formula, symmetry, system, expt., functional, result
ScAlN2, R3m, -, -, DFT-r2SCAN, cell parameter a 3.252 Å; unit cell dimension c 32.47 Å
monoclinic ordered Na₀.₅Li₀.₅HS, C2, "As-on-S substitution (As(S)), 1 out of 8", -, DFT-r2SCAN, cell parameter a 5.881 Å; b lattice parameter 5.836 Å; unit cell dimension c 6.668 Å; average nearest-neighbor distance at the doped site 1.536 Å; relative change in mean atomic volume 3.606 %
tetragonal C1 Mo2 Pr1 Si2, P4/mmm, -, "a = 4.214, c = 5.409 Å (tetragonal CeCr2Si2C-type)", DFT-r2SCAN, cell parameter a 4.225 Å; unit cell dimension c 5.444 Å; ρ_calc 6.852 g/cm3; mean distance to the closest neighbouring atom 2.318 Å; mean separation ⟨d⟩ between praseodymium and its 2 closest neighbors 2.722 Å
orthorhombic Co2 Fe1 Ge2, Pmma, "Sb-on-Ge substitution (Sb(Ge)) (9-fold site), 12.5% Sb doping", -, DFT-r2SCAN, cell parameter a 5.016 Å; b lattice parameter 3.800 Å; unit cell dimension c 6.839 Å; mean dopant–neighbour distance over the 9 closest atoms 2.621 Å; relative change in mean atomic volume 2.968 %
Hg5O4Br2, Ibam, "Zn substituting for Hg (site 1 of 3), 1 in 20", -, DFT-r2SCAN, cell parameter a 6.204 Å; b lattice parameter 11.96 Å; unit cell dimension c 11.71 Å; mean dopant–neighbour distance over the 4 closest atoms 2.006 Å; relative change in mean atomic volume -1.213 %
MgIrZn2O6, R3, -, -, DFT-r2SCAN, cell parameter a 5.158 Å; unit cell dimension c 13.57 Å
monoclinic Ba1 Cl1 N3, P2₁/m, "C-on-N substitution (C(N)) (3-fold site), 1 out of 18", -, DFT-HSE06, cell parameter a 4.551 Å; b lattice parameter 5.622 Å; unit cell dimension c 7.937 Å; average nearest-neighbor distance at the doped site 1.202 Å; relative change in mean atomic volume 0.839 %
IrAlF6, R-3, -, -, DFT-HSE06, cell parameter a 4.991 Å; unit cell dimension c 13.13 Å; ρ_calc 5.859 g/cm3; mean distance to the closest neighbouring atom 1.832 Å; shortest interatomic contact 1.807 Å
triclinic Cu2 Hf3 In2 Se8, P1̄, "As-on-Se substitution (As(Se)) (site 3 of 4), 1 out of 16", -, DFT-PBEsol, cell parameter a 3.741 Å; b lattice parameter 7.280 Å; unit cell dimension c 13.10 Å; mean dopant–neighbour distance over the 3 closest atoms 2.587 Å; relative change in mean atomic volume -0.843 %
orthorhombic Al5 Hf1 Rh6, Cmmm, -, -, DFT-r2SCAN, cell parameter a 4.246 Å; b lattice parameter 12.73 Å; unit cell dimension c 6.190 Å; ρ_calc 9.236 g/cm3; mean distance to the closest neighbouring atom 2.590 Å; shortest interatomic contact 2.577 Å
tetragonal Ba2 Cu1 Ga3 Ge4, P4̄m2, -, -, DFT-PBEsol, cell parameter a 4.594 Å; unit cell dimension c 10.11 Å
SnGeSb4Te8, Pm, -, -, r²SCAN+rVV10, cell parameter a 7.419 Å; b lattice parameter 4.287 Å; unit cell dimension c 14.30 Å
hexagonal Al2 Pd1 Pt1 Zr2, P6̄m2, -, -, DFT-r2SCAN, cell parameter a 4.542 Å; unit cell dimension c 5.772 Å
NbMoSSe3, Pmm2, "P substituting for S, 1 in 4", -, r²SCAN+D3(BJ), cell parameter a 3.368 Å; b lattice parameter 12.60 Å; unit cell dimension c 5.813 Å; mean dopant–neighbour distance over the 3 closest atoms 2.430 Å; relative change in mean atomic volume -0.188 %
Nb2C, Pnma, "Bi substituting for Nb (site 2 of 2), 1 in 16", -, DFT-PBEsol, cell parameter a 10.98 Å; b lattice parameter 3.100 Å; unit cell dimension c 4.955 Å; mean dopant–neighbour distance over the 3 closest atoms 2.470 Å; relative change in mean atomic volume 2.005 %
monoclinic Bi1 Ti3, C2, -, -, DFT-r2SCAN, cell parameter a 11.95 Å; b lattice parameter 10.55 Å; unit cell dimension c 5.612 Å